r²SCAN gives tetragonal YMn2Ga2C (P4/mmm) (uniaxial strain ε = -2% along [100]) a min. optical phonon freq. at Γ (imag. as negative) of 142.7 cm^-1.

r²SCAN gives orthorhombic CsBi2F7 (Cmmm) (pressure: 7.5 GPa) a longest Bi–X distance (X = first-shell neighbor) of 2.309 Å and a volume change of -10.73 %.

r²SCAN gives monoclinic iron chromium sulfide (FeCr2S4) (C2/m) ((001)-plane biaxial strain: -2.4%, cell clamped out of plane) (remark: without LO-TO splitting) a maximum zone-center phonon frequency (no LO-TO splitting) of 464 cm^-1. In the lab, unstrained FeCr2S4 (cubic spinel, Fd-3m) shows a highest zone-centre phonon of 380 cm⁻¹ (single crystal, FIR reflectivity).

r²SCAN predicts that orthorhombic Ga2Al2As3Sb (Cmm2) (ε = +3% along [010], all other strain components zero) has a min. optical phonon freq. at Γ (imag. as negative) of 75.66 cm^-1.